| Formula | Symmetry | System | Functional | Remark | Static relative permittivity | experiment |
|---|---|---|---|---|---|---|
| NaInSe2 | P-3m1, #164 | -2% biaxial strain parallel to (0001) | DFT-PBEsol | doubtful | 16 | - |
| SrPbO3 | R-3, #148 | fixed BaPbO3 cell | DFT (r2SCAN) | - | 16 | - |
| Ba2AlTaO6 | Fm-3m, #225 | under 2 GPa pressure | DFT (LDA) | - | 21 | - |
| SrMg5As4 | P-3m1, #164 | - | DFT-PBEsol | doubtful | 19 | - |
| MgCd4TeS4 | Imm2, #44 | - | DFT (r2SCAN) | doubtful | 9 | - |
| TeO3 | R-3c | - | DFT-PBEsol | - | 15 | - |
| Be3MgS3Se | P3m1, #156 | - | BLYP+U | - | 8 | - |
| HfSn3O8 | Pm | on the lattice of HfTi3O8 | DFT (r2SCAN) | - | 7 | - |
| Al2Se5 | I4/m, #87 | +1% biaxial strain in (001), no Poisson relaxation | DFT-PBEsol | - | 20 | - |
| KInS | P2_1/m, #11 | +1% biaxial strain parallel to (001) | DFT (r2SCAN) | - | 13 | - |
| YInO3 | Pna2_1, #33 | fixed BiInO3 cell | DFT-PBEsol | - | 22 | unstrained YInO3 (P63cm): static permittivity 10 (295 K, impedance spectroscopy) |
| Sr4SbBiO | I4mm, #107 | - | DFT-PBEsol | doubtful | 20 | - |